Calculated properties

We ran r²SCAN on monoclinic B$_{2}$Cs$_{2}$O$_{5}$Pb [C2] and found that its net magnetization is 0.0 μB per atom.

When cubic aluminum nitride [Fm$\bar{3}$m] is calculated with r²SCAN, harmonic, the r2SCAN-calculated lowest optical vibrational frequency at Γ (minus sign for imaginary modes) is 466 cm^-1, the r2SCAN maximum zone-center phonon frequency without the nonanalytic correction is 466 cm^-1, the lowest r2SCAN phonon frequency at zone-boundary points q = G/2 (negative if imaginary) is 306 cm^-1, the largest-magnitude imaginary frequency in the r2SCAN phonon spectrum (shown as negative, 0 if none) is 0 cm^-1, the maximum phonon energy ħω_max (r²SCAN) is 905 cm^-1 and the mean vibrational frequency from the r²SCAN functional is 500 cm^-1. As measured, AlN (F-43m) has a highest zone-centre phonon of 646 cm⁻¹ (film, infrared spectroscopic ellipsometry).

When ThPo [Pm-3m] is calculated with r²SCAN, the lowest principal value of ρ$_{e}$-ph at room temperature from the r2SCAN functional is 9.97 uOhm cm, the ρ$_{max}$/ρ$_{min}$ over crystal directions in r2SCAN is 1, the phonon-limited resistivity at 77 K from the Ziman formula (r2SCAN) is 2.09 uOhm cm, the temperature coefficient of the phonon-limited resistivity at room temperature in r2SCAN is 0.34 % per K, the τ$_{Drude}$(300 K) is 29.9 fs and the plasma energy ħω_p (r2SCAN) is 4.06 eV.

When NaOCN [R3m] is calculated with HSE, the calculated direct band gap is 6.10 eV.

When tetragonal Al$_{3}$Li$_{5}$P$_{2}$Si$_{2}$ [P$\bar{4}$m2] is calculated with a calculation of effective masses (r²SCAN on HSE06's structure, without spin-orbit coupling), the mean hole effective mass m$_{h}$* is 0.36 m_e, the m*$_{DOS}$,e is 0.48 m_e, the effective electron mass m$_{n}$* in the direction of lowest mass is 0.28 m_e, the maximum directional electron effective mass is 0.94 m_e, the vertical energy gap from the conduction band edge to the next band up is 0.76 eV and the density of states effective mass of holes m$_{dh}$ is 1.13 m_e.

When trigonal Li$_{2}$NaS [P$\bar{3}$m1] is calculated with phonons alone in PBEsol, at 300 K, the electron mean free path at room temperature is 10.3 nm.

When monoclinic Cs$_{4}$O$_{3}$Pb [P2$_{1}$] is calculated with r²SCAN+rVV10, the calculated direct band gap is 2.30 eV.

We ran isotropic Eliashberg theory in PBEsol on IrHg4 [Im-3m] and found that its isotropic Migdal–Eliashberg critical temperature is 0.9 K.

We ran r²SCAN on Pb2OF2 [P42/mcm] and found that its crystal density is 7.62 g/cm^3, its decomposition energy (negative if stable) is 17 meV/atom and its cohesion energy is 4.08 eV/atom. In the lab, Pb2OF2 (P42/nmc) shows a density of 8.16 g/cm³ (single crystal, measured density).

When monoclinic CaCl$_{4}$In [C2/m] is calculated with HSE, the calculated direct band gap is 2.58 eV.

We ran r²SCAN on LiCuS4 [P21/c] and found that its calculated band-gap energy is 0.0 eV.

We ran HSE on rhombohedral NaOTl [R$\bar{3}$m] and found that its V/N is 19 A^3/atom.

When hexagonal AsC$_{2}$Hf$_{3}$ [P6$_{3}$/mmc] is calculated with GGA-PBEsol, the net magnetization is 0.0 μB per atom.

When tetragonal CsNb$_{3}$O$_{10}$Pb$_{2}$ [P4/mmm] is calculated with HSE06, of the electrons alone, at long wavelengths, the double refraction is 0.187 and the index of refraction is 2.174.

We ran r²SCAN on orthorhombic CuHoS$_{2}$ [Pnma] and found that its total (electronic + ionic) dielectric constant is 15.

When Al3VO7 [R3] is calculated with r²SCAN, the net magnetization is 0.0 μB per atom.